Calculated properties

[r2SCAN+D4] trigonal HgSb₂O₆ (P3̄1m, No. 162): density = 7.58 g/cm³, energy above competing phases = -3 meV/atom
[DFT-r2SCAN] orthorhombic KCuZrSe₃ (Cmcm, No. 63): volume = 24.3 Å³/atom
[DFT-HSE06] hexagonal NaSrSb (P6̄2m, No. 189): calculated least direct gap = 1.58 eV
[r2SCAN+rVV10] tetragonal Cu₂MgSiS₄ (I4̄2m, No. 121): density = 3.47 g/cm³, energy above competing phases = 9 meV/atom, cohesive energy = 4.25 eV/atom [experiment: Cu2MgSiS4 (phase not stated): density = 3.392 g/cm³ (X-ray density, orthorhombic)]
[DFT-r2SCAN] monoclinic Si₃O₆S (P2₁, No. 4), (111̄) face (remark: perhaps lowered by a distortion): surface energy = 0.99 J/m2
[an optimally tuned hybrid (PBE-based)] orthorhombic Hf₃N₄ (Pnma, No. 62): tuned share of exact exchange at short range = 18.3 %, spread of the Wannier function that it's tuned on = 1.83 Å²
[DFT-r2SCAN] orthorhombic TlAuSe (Cmcm, No. 63): volume = 29.6 Å³/atom
[DFT-r2SCAN] Na2ReO4 (I4/mmm): calculated band gap = 0.00 eV
[DFT-HSE06] LiBiTeO6 (P42nm): calculated band gap = 1.70 eV
[DFT-r2SCAN] monoclinic Nb₁₂O₂₉ (C2/m, No. 12): volume = 14.1 Å³/atom [experiment: volume = 13.96 Å³/atom (diffraction)]
[DFT-r2SCAN] trigonal Mg₄Al₁₅Si₁₃N₃₅ (P3m1, No. 156): shear modulus = 118 GPa, Young's modulus = 291 GPa
[DFT-r2SCAN] monoclinic Cr₂SnF₈ (P2/c, No. 13): volume = 14.2 Å³/atom
[the study of a defect (r2SCAN, against HSE06's band edges)] wadsleyite (Mg2SiO4) (Imma), N on O's site: defect's formation energy in mid-gap, under the growth that favours it = 2.60 eV
[DFT-r2SCAN] orthorhombic Fe₃Rh₂Ga (Immm, No. 71): shear modulus = 91 GPa, Young's modulus = 236 GPa
[DFT-r2SCAN] L12 VRh₃: density = 11.11 g/cm³, energy above competing phases = 9 meV/atom, cohesive energy = 5.66 eV/atom, states at Fermi level = 0.52 per eV per atom
[DFT-r2SCAN] hexagonal Sr₂PtO₄ (P6̄2m, No. 189), (224̄1) face (remark: may be polar): surface energy = 1.23 J/m2
[DFT-HSE06] alpha-TeO₂: calculated least direct gap = 4.22 eV [experiment: smallest direct gap = 3.79 eV (alpha-TeO2 (paratellurite), powder, diffuse reflectance spectroscopy)]
[DFT-r2SCAN] orthorhombic Cd₅Al₆O₁₄ (Cmc2₁, No. 36): shear modulus = 40 GPa, Young's modulus = 108 GPa
[DFT-r2SCAN] NiRh3Al5O (P-4m2), (001) surface: surface energy = 0.07 J/m2
[DFT-HSE06] Mg4Nb2O9 (P-3c1): calculated least direct gap = 5.28 eV
[DFT-r2SCAN] Mo3As (Pm-3n), (321) surface: surface energy = 1.99 J/m2
[DFT-r2SCAN] CoAl (P213), no spin: density = 6.07 g/cm³, cohesive energy = 4.48 eV/atom [experiment: CoAl (B2, Pm-3m): density = 6.14 g/cm³ (from lattice parameters)]
[r2SCANh] triclinic Mg₁₁BeSnSi₁₁As₂₄ (P1, No. 1): formation energy = -0.41 eV/atom
[derived from a search for surface states (r2SCAN)] orthorhombic AgAl₃AsPS₂ (Pmc2₁, No. 26): share of the crystal's semilocal gap that the face keeps = 98 %